Computed values

Ag2GeO3 (space group P2_12_12_1), Ga at the Ge position / r2SCAN, against HSE06's band edges / acceptor level above the VBM: 0.59 eV / deepest defect transition level, from the nearer of the VBM and CBM: 0.59 eV
Cu23VO24 (copper vanadium oxide) (space group P-1) / r2SCAN+U / density ρ: 6.05 g/cm3 / ΔE vs. competing phases: 56 meV per atom
NbBrCl4 (space group P-1), (10-3) surface / r2SCAN+rVV10 / surface formation energy: 0.14 J/m²
(01-12) μ-Nb6Fe7 surface (space group R-3m) / r2SCAN / surface formation energy: 2.64 J/m²
MnP-type NiSi (space group Pnma) / r2SCAN with the RPA's correction / RPA-corrected average energy of a set of vacancies: 1.35 eV
Nb5Se4 (niobium selenide) (space group I4/m) / r2SCAN / modulus of rigidity (G): 54 GPa / modulus of elasticity: 141 GPa
intermetallic Sr2Mg17 (space group R-3m) / r2SCAN+rVV10 / mean atomic volume: 25.6 A^3/atom; vs experiment: Sr2Mg17 (P63/mmc): volume 26.19 Å³/atom (diffraction)
NbBO4 (space group I41/amd) / HSE06 / computed direct band gap: 4.32 eV / bandgap calculated with spin–orbit coupling (SOC): 4.29 eV
GdAgGe (gadolinium silver germanide) (space group P-62m) / r2SCAN / ΔH_f: -0.67 eV/atom
(110) alpha-MnMoO4 surface, on: anion / r2SCAN+U / E_ads(H) on an anion: 0.21 eV
Nb2BS MAX phase / r2SCAN / modulus of rigidity (G): 126 GPa / modulus of elasticity: 309 GPa
intermetallic Pd6Al5 (space group Immm), B interstitial / r2SCAN / partial atomic volume of a single added B atom: 1.6 Å3 / difference in total cell magnetic moment (with minus without one interstitial B atom): 0.00 μ_B